{"compound": "Ti₂PtPdSi₄", "space_group": "Pm", "system": "+1% uniaxial deformation along [010]", "method": "PET-MAD-S 1.6 (machine-learned potential)", "volume [Å³ per atom]": 14.9}
{"compound": "In₃ScAl₂N₆", "space_group": "P31m", "method": "PET-OMat-S (machine-learned potential)", "bulk modulus [GPa]": 142}
{"compound": "SnZnO₂", "space_group": "R3̄m", "method": "r²SCAN", "density [g/cm³]": 7.189, "mean distance to the nearest neighbour [Å]": 2.283, "lattice constant a [Å]": 3.178, "lattice constant c [Å]": 34.23, "mean distance from the Sn site to its 6 nearest neighbours [Å]": 2.496}
{"compound": "baddeleyite titanium dioxide", "system": "+3% (100) biaxial strain", "method": "GGA-PBEsol", "volume [Å³ per atom]": 10.0, "measured": "unstrained TiO2 (P21/c): volume = 8.68 Å³/atom (diffraction)"}
{"compound": "Na₅NiSO₂", "space_group": "P4/mmm", "system": "+2% (100) biaxial strain", "method": "MACE-MPA-0 (machine-learned potential)", "volume [Å³ per atom]": 20.4, "measured": "unstrained Na5NiSO2 (P4/mmm): volume = 18.99 Å³/atom (diffraction)"}
{"compound": "Ge₃Si₂", "space_group": "R3m", "method": "HSE", "calculated smallest direct gap [eV]": 1.301}
{"compound": "ScYN2", "space_group": "P3m1", "method": "HSE", "calculated band gap [eV]": 2.38}
{"compound": "GeSnO₃", "space_group": "Amm2", "method": "GGA-PBEsol", "mean electron mass [electron masses]": 0.36}
{"compound": "alpha-gallium nitride", "system": "+3% (0001) biaxial strain", "method": "MACE-MPA-0 (machine-learned potential)", "volume [Å³ per atom]": 12.3, "measured": "unstrained GaN (P63mc): volume = 11.52 Å³/atom (diffraction)"}
{"compound": "GaAlSb₂", "space_group": "R3m", "system": "-1.5% uniaxial deformation along [112̄0]", "method": "PET-OMat-S (machine-learned potential)", "volume [Å³ per atom]": 29.9}
{"compound": "MnCu₂P", "space_group": "I4₁/amd", "method": "GGA-PBE", "largest spin moment on one atom [μB]": 2.960}
{"compound": "CsLiO", "space_group": "Cmcm", "method": "GGA-PBEsol", "transverse speed of sound in a polycrystal [km/s]": 1.171, "elastic Debye temperature [K]": 134.5}
{"compound": "Ga₂SeS", "system": "2D sheet, uniaxial strain of -1% parallel to the shortest primitive vector", "method": "GGA-PBE", "mean distance to the nearest neighbour [Å]": 2.430, "height between the outermost atoms [Å]": 4.764, "shortest distance from Se to its first shell of neighbours [Å]": 2.470, "longest distance from Se to its first shell of neighbours [Å]": 2.476, "transverse strain in the plane [%]": 0.235}
{"compound": "cotunnite-type stannous chloride", "system": "+4.5% (100) biaxial strain", "method": "rev-vdW-DF2", "longest distance from Sn to its first shell of neighbours [Å]": 3.450, "strain normal to the (100) plane [%]": -3.583}
{"compound": "Ti₃VO₈", "space_group": "Cm", "method": "GGA-PBEsol", "lattice constant a [Å]": 12.09, "lattice constant b [Å]": 3.714, "lattice constant c [Å]": 6.503, "density [g/cm³]": 3.837, "mean distance to the nearest neighbour [Å]": 1.836, "β of the conventional cell [°]": 107.1}
{"compound": "Zr4SiC", "space_group": "Imma", "method": "GGA-PBEsol", "density of states within about 0.4 eV of the Fermi level [states/eV per atom]": 0.656}
{"compound": "TaNb₂C₃", "space_group": "P6̄m2", "method": "DFT-LDA", "density of states within about 0.2 eV of the Fermi level [states/eV per atom]": 0.785}
{"compound": "manganese aluminum boride MAB phase", "method": "r²SCAN", "net moment [μB per atom]": 0.19}
{"compound": "2H-silicon carbide", "space_group": "P6₃mc", "system": "+2.4% (101̄0) biaxial strain", "method": "GFN1-xTB (tight binding)", "hole mass (harmonic mean over directions) [m_e]": 1.012, "energy relative to the unstrained cell [meV/atom]": 18.01, "mean in-plane stress, positive in tension [GPa]": 10.30, "measured": "unstrained SiC (phase not stated): hole mass = 1 m_e"}
{"compound": "ZrCo₂", "space_group": "Fd3̄m", "method": "GGA-PBEsol", "density of states within about 0.2 eV of the Fermi level [states/eV per atom]": 1.234, "shear modulus (Hill average) [GPa]": 100.3, "Young's modulus (Hill average) [GPa]": 259.2, "elastic constant C11 [GPa]": 315.8, "elastic constant C12 [GPa]": 154.5, "elastic constant C44 [GPa]": 116.0, "measured": "C11 = 233 GPa"}
{"compound": "InGaAs2", "space_group": "P3m1", "method": "GGA-PBEsol", "lowest optical phonon at the zone centre (negative if imaginary) [cm⁻¹]": 43.64}
{"compound": "α-cesium antimony chloride", "space_group": "P321", "system": "-2.25% (112̄0) biaxial strain", "method": "GGA-PBE", "mean electron mass [electron masses]": 1.01}
{"compound": "InLiSe", "space_group": "C2/m", "method": "PBE+D3", "density of states within about 0.4 eV of the Fermi level [states/eV per atom]": 0.153}
{"compound": "germanium tetrabromide", "space_group": "P4̄3m", "system": "+3% (001) biaxial strain", "method": "rev-vdW-DF2", "volume [Å³ per atom]": 36.8, "measured": "unstrained GeBr4 (P21/c): volume = 34.68 Å³/atom (93 K, diffraction)"}